DFT results

Calculations on hexagonal MoRu3 [P63/mmc] with DFT-r2SCAN yield a hyperbolic window width ΔE of 0.00 eV, a metric chroma (C*) of 3, a color coordinate L* of 83.9, an a* (+ red, − green) of 1, a b* value of -3 and a lowest of the three principal plasma energies of 5.28 eV.
With DFT-r2SCAN, we obtain for hexagonal YAuS2 [P63/mmc] a net magnetization of 0.0 μ_B/atom.
With DFT-r2SCAN, we obtain for orthorhombic FeIr5 [Cmmm] an intermediate-to-maximum principal plasma frequency ratio of 0.90, a flat-surface absorptance averaged over the solar spectrum of 24 %, a luminous transmittance in daylight (200 nm film) of 0.00 %, a −ε1/ε2 at 555 nm of 0.58, a reflectance at 555 nm of 74 % and a reflectance contrast between polarisations at 555 nm of 3 points.
With AMSET (on HSE06's bands), we obtain for monoclinic SbSe2 [C2/m] an electron mobility (μe) in the PD of 66.4 cm²/(V s) and a μh (photodiode) of 88.2 cm²/(V s).
Calculations on the (001) surface of CsCdIn3 [I4mm] with r²SCAN+rVV10 yield a γ_surf of 0.6 J/m².
Calculations on rhombohedral K4HgAs2 [R-3m] with HSE06+D3 yield a cell volume per atom of 36 Å^3/atom. As measured, it has a volume of 37.93 Å³/atom (diffraction).
Calculations on CdGaSbTe [R3m] with Boltzmann equation in r²SCAN+rVV10 yield an off-diagonal share of the lattice thermal conductivity at 300 K from r2SCAN Boltzmann transport of 0.73 %, a ratio of maximum to minimum directional lattice thermal conductivity at 300 K from the Boltzmann transport equation with the r2SCAN functional of 1.26, a minimum over directions of the lattice thermal conductivity κl at 300 K from r2SCAN Boltzmann transport of 5.85 W/m·K, an average phonon linewidth-to-frequency ratio at 300 K from the Boltzmann transport equation with r2SCAN of 1.28 % and a r2SCAN BTE lattice thermal conductivity at 300 K, averaged over x, y and z of 6.87 W/m·K.
Calculations on double perovskite Ba2NiMoO6 with r²SCAN+U yield an enthalpy of formation of -2.5 eV atom⁻¹.